Simulation summary

Calculations on LaZnGa2 (P4/mmm) with HSE06 yield an atomic volume of 22.1 Å3/atom.
With r²SCAN+D3(BJ)-ATM, we obtain for Ti2IrRh (Fm-3m) an atomic volume of 14.7 Å3/atom.
Calculations on hexagonal BaAl2O4 (No. 182) (+0.75% uniaxial strain along [1-100]) with PET-MAD-S 1.6+D3(BJ) (machine-learned potential) yield an atomic volume of 14.8 Å3/atom. In experiments on unstrained BaAl2O4 (P6322), the volume is 14.88 Å³/atom (diffraction).
Calculations on trigonal Li2SrPbSb2 (No. 164) with HSE06 yield an atomic volume of 26.6 Å3/atom.
With PBEsol, we obtain for monoclinic ZnPbAsSb (No. 9) an atomic volume of 29.2 Å3/atom.
Calculations on 21R-SiC with PET-OMAD-S (machine-learned potential) yield an atomic volume of 10.3 Å3/atom. As measured, SiC (P3m1) has a volume of 10.34 Å³/atom (diffraction).
Calculations on trigonal YScAg2Ge2 (No. 156) with HSE12s+SOC yield an atomic volume of 20.0 Å3/atom.
With r²SCANh, we obtain for tetragonal CaCu2SiTe4 (No. 121) an atomic volume of 29.4 Å3/atom.
Calculations on hexagonal MgRh5 (No. 189) (+1% biaxial strain in the (0001) plane) with r2SCAN yield an atomic volume of 14.3 Å3/atom.
With MACE-MPA-0 (machine-learned potential), we obtain for Sn2Ge4Se2TeS3 (Cm) an atomic volume of 24.7 Å3/atom.
Calculations on rhombohedral Al4PBiSb2 (No. 160) with r2SCAN yield an atomic volume of 27.7 Å3/atom.
With HSEsol, we obtain for orthorhombic MgZr3Pt2PdAl2 (No. 38) an atomic volume of 17.6 Å3/atom.